DFT results

formula, symmetry, measured, functional, remark, ω_max(Γ) [cm⁻¹]
Ta4AlC3 MAX phase, -, "highest zone-centre phonon 685 cm⁻¹ (α, highest Raman-active mode, E1g, Raman spectroscopy)", DFT-LDA, without LO-TO splitting, 703
InN (indium nitride), -, "InN (F-43m): highest zone-centre phonon 457 cm⁻¹ (film, Raman scattering)", HSE06 hybrid DFT, without LO-TO splitting, 590
delafossite LaCuO2, R-3m, "highest zone-centre phonon 652 cm⁻¹ (3-layer polytype, powder, Raman)", rev-vdW-DF2, without LO-TO splitting, 632
trigonal BiTeI (bismuth telluroiodide), P3m1, "highest zone-centre phonon 150 cm⁻¹ (trigonal layered ambient-pressure phase, single crystal, polarised Raman spectroscopy)", GGA-PBE, without LO-TO splitting, 145
rutile ZnF2, P42/mnm, "highest zone-centre phonon 522 cm⁻¹ (rutile, B2g Raman)", optB88-vdW, without LO-TO splitting, 501
rutile tin dioxide, -, "highest zone-centre phonon 777 cm⁻¹ (rutile, single crystal, B2g mode)", SCAN, without LO-TO splitting, 767
cubic double perovskite barium magnesium tungstate, -, "highest zone-centre phonon 807 cm⁻¹ (300 K, Raman spectroscopy)", "PET-OMAD, harmonic, on a structure that the potential relaxed and DFT didn't", without LO-TO splitting, 800
zinc-blende InSb, F-43m, "highest zone-centre phonon 180 cm⁻¹ (zinc blende, Raman spectroscopy)", AM05, without LO-TO splitting, 171